| Compound | Space group | Case | Functional | Remark | Result | experiment |
|---|---|---|---|---|---|---|
| AgGaP2S6 | C2, monoclinic | - | HSE06+D3(BJ) | - | enthalpy of formation -0.50 eV/atom | - |
| chalcopyrite AgGaSe2 | - | at 3 GPa | hybrid DFT (HSE06) | - | lattice parameter a 5.946 Å; unit-cell edge length c 10.83 Å; crystal density 5.820 g/cm^3; mean NN distance 2.450 Å; shortest center-to-vertex distance in the Ag coordination polyhedron 2.616 Å; longest Ag–X distance (X = first-shell neighbor) 2.616 Å | AgGaSe2 (I-42d) at ambient pressure: a = 5.96 Å, density = 5.71 g/cm³ (single crystal) |
| Ta3N5 | Cmcm | - | PET-OMAD-S (machine-learned potential) | - | volume 12.7 Å³/atom | volume = 12.82 Å³/atom (diffraction) |
| Rh3Ni | P-6m2, hexagonal | - | r2SCAN+rVV10 | not the ground state; doubtful | ab-plane ρ × λ 4.969 10⁻¹⁶ Ω m²; c-axis resistivity–mean free path product 4.035 10⁻¹⁶ Ω m² | - |
| TiOs2Sn | Fm-3m, cubic | - | DFT (PBEsol) | - | near-Fermi-level density of states (DOS, window half-width ≈ 0.2 eV) 0.060 states/eV per atom; arithmetic mean of the Voigt and Reuss shear moduli 124.8 GPa; Young's modulus (Voigt–Reuss–Hill average) 322.0 GPa; second-order elastic constant C11 408.7 GPa; second-order elastic constant C12 178.9 GPa; second-order elastic constant C44 131.9 GPa | - |
| Li3CeBi2 | P-3m1, trigonal | +0.75% (10-10) biaxial strain | DFT (PBEsol) | - | frequency of the lowest Γ-point optical mode (negative values denote imaginary frequencies) 64.28 1/cm | - |
| V4Rh | C2/m, monoclinic | - | DFT (PBEsol) | - | volume 13.0 Å³/atom | - |
| EuScZn4 | Pmmm | - | DFT (r2SCAN) | - | polycrystalline longitudinal elastic wave velocity vl 3.987 km s⁻¹; aggregate shear-wave velocity VS 2.265 km s⁻¹; Debye temperature ΘD from the average sound velocity 279.8 K | - |